[r2SCAN+D3(BJ)] FeTeCl7 [P1, #1]: longest distance from Cl to its first shell of neighbours = 2.332 Å
[PBEsol] In3KRb2Sb2 [R-3m, #166]: volume = 33.9 Å³/atom
[OFR2] Sn4AgAu2 [R-3m, #166]: density of states within about 0.2 eV of the Fermi level = 0.397 states/eV per atom
[PET-OMat-S (machine-learned potential)] Co4SnGe [Pmc21]: lowest optical phonon at the zone centre (negative if imaginary) = 82.33 cm⁻¹
[Hartree-Fock] C18H4F4N4Se4 [P-1, #2]: theoretical band gap = 7.79 eV
[r2SCAN+rVV10] CrSnInF6 [P3, #143] (remark: doubtful): volume = 15.5 Å³/atom
[PBEsol+U] Gd2CN2O2 [P-3m1, #164], +1.5% biaxial strain in the (0001) plane, other dimensions held: largest spin moment on one atom = 6.851 μB
[HSE06] HgZn2Se3 [P1, #1]: formation energy = -0.52 eV/atom
[PBEsol] BiPd2Te [P-6m2, #187]: volume = 21.6 Å³/atom
[r²SCAN] SiTa [I-4m2, #119]: volume = 16.7 Å³/atom
[LDA] Pd2HfCd [Fm-3m, #225]: formation energy = -0.63 eV/atom
[PET-OMat-S (machine-learned potential)] Pt5AuP [P4/mmm]: volume = 15.9 Å³/atom
[vdW-DF] ordered Cd0.6Zn0.4Te0.8Se0.2 [Cm, #8], at 6 GPa: mean electron effective mass = 0.09 m_e
[HSE06+D3] C18H12F4 [P-1, #2]: longest distance from C to its first shell of neighbours = 1.449 Å
[PBEsol] CaF2 (calcium fluoride) [Fm-3m, #225], +3% biaxial strain in the (110) plane: mean electron effective mass = 0.55 m_e
[PBEsol] ZnMoO3 [R-3]: density = 6.576 g/cm³, mean distance to the nearest neighbour = 1.984 Å, lattice constant a = 4.894 Å, lattice constant c = 15.29 Å, mean distance from the Mo site to its 6 nearest neighbours = 2.030 Å
[PBEsol] AuNiAg2 [P4/mmm, #123], at 1.5 GPa: volume = 15.0 Å³/atom
[CHGNet 0.3.0 (machine-learned potential)] Sr2ZrPt3Sb4 [P-4m2], +2.4% biaxial strain in the (001) plane, other dimensions held (remark: doubtful: it relaxed to a cell whose proportions differ from the given one's by over 8%): energy relative to the unstrained cell = 12.01 meV/atom, mean in-plane stress, positive in tension = 3.166 GPa
[SCAN] Cr2Mn4Al3 [P-3m1]: density of states within about 0.2 eV of the Fermi level = 0.433 states/eV per atom
[WC] Co4FeMn5 [P4/mmm, #123]: density of states within about 0.2 eV of the Fermi level = 0.926 states/eV per atom, spin polarisation near the Fermi level = 79.51 %, largest spin moment on one atom = 2.681 μB
[GW (G0W0@PBE)] Ba2SnTiO6 [Fm-3m]: theoretical band gap = 4.82 eV
[PBEsol] MgI2 (magnesium iodide), freestanding sheet: mean electron effective mass = 0.38 m_e
[PBEsol+SOC] SnNiRhPrSb [P4/nmm, #129]: density of states within about 0.2 eV of the Fermi level = 2.161 states/eV per atom, largest spin moment on one atom = 1.933 μB, largest orbital moment on one atom, in size = 1.808 μB
[PBEsol] FrNa2LiCu2P2 [C2/m]: median energy of the optical transitions = 2.722 eV
[vdW-DF3-opt2] ScBaSiF [P4/nmm, #129]: shear modulus (Hill average) = 24.06 GPa, Young's modulus (Hill average) = 61.19 GPa, elastic constant C11 = 91.81 GPa, elastic constant C12 = 24.16 GPa, elastic constant C13 = 33.30 GPa
[HSE06] Pb4H8N2S2 [C2/c]: theoretical band gap = 2.20 eV
[DSH] ordered Mg0.375Hg0.125Zn0.5Se [P3m1, #156], -3% biaxial strain in the (0001) plane: theoretical smallest direct gap = 1.845 eV
[r2SCAN+D3(BJ)] hexaiodobenzene (C6I6), -2.25% biaxial strain in the (001) plane: volume = 24.6 Å³/atom; vs lab value: unstrained C6I6 (P21/c): volume = 25.07 Å³/atom (100 K, diffraction)
[HSE06] WCrP8 [C2, #5] (remark: doubtful: it includes the strain energy of another functional's geometry): formation energy = -0.23 eV/atom
[HSE06] Al4In2P3Sb3 [P3m1, #156], -2% biaxial strain in the (0001) plane: theoretical smallest direct gap = 0.267 eV
[MACE-MPA-0 (machine-learned potential)] CoCs5SeO2 [P4/mmm, #123]: volume = 37.9 Å³/atom
[vdW-DF2] WVTa4 [C2/m, #12], +1.5% shear strain between [010] and [001]: density of states within about 0.2 eV of the Fermi level = 1.253 states/eV per atom